formula; symmetry; system; method; remark; result; expt.
Sr₂ZrFeO₆; Fm3̄m, no. 225; -; r²SCAN; -; max. atomic spin moment ms 1.756 μB; -
BaLaNi3O7; Cm; -; PBE+U; -; max. atomic spin moment ms 2.050 μB; -
K₃NiSi₂O₇; P6₃/mmc, no. 194; -; r²SCAN; -; max. atomic spin moment ms 1.900 μB; -
NiAs-type manganese monoselenide; P6₃/mmc, no. 194; -; GGA-PBEsol; -; max. atomic spin moment ms 3.799 μB; -
Ba₃MnSi₃; Cmce, no. 64; -; GGA-PBE; -; max. atomic spin moment ms 0.450 μB; -
Ca₄ScV₂O₉; Fmm2, no. 42; -; r²SCAN; -; max. atomic spin moment ms 1.410 μB; -
Ta₄NiSi; P4/mcc, no. 124; -; GGA-PBE; -; max. atomic spin moment ms 0.000 μB; -
CrFeCo₄Ge₂; R3̄m, no. 166; +2% biaxial strain parallel to (0001), zero out-of-plane strain; GGA-PBEsol; -; "max. atomic spin moment ms 2.861 μB; direction-averaged in-plane stress σip (positive for tension) 9.525 GPa"; -
CdMnGeO4; Imma; -1.2% biaxial strain in the (001) plane; GGA-PBEsol; -; "max. atomic spin moment ms 3.845 μB; strain energy 1.987 meV per atom; direction-averaged in-plane stress σip (positive for tension) -2.025 GPa"; -
Mn₄O₃S₃; R32, no. 155; -1.5% biaxial strain parallel to (0001); GGA-PBE; -; "max. atomic spin moment ms 3.754 μB; strain energy 2.857 meV per atom; direction-averaged in-plane stress σip (positive for tension) -2.197 GPa"; -
cubic Rb₂KCrF₆; -; -; GGA-PBEsol; -; max. atomic spin moment ms 2.791 μB; -
monoclinic copper difluoride; -; -4.5% [001] uniaxial strain, lateral dimensions fixed; r²SCAN; not the ground state; max. atomic spin moment ms 0.787 μB; unstrained CuF2 (monoclinic distorted rutile, P21/c): ordered moment = 0.75 μB (for Cu, neutron powder diffraction)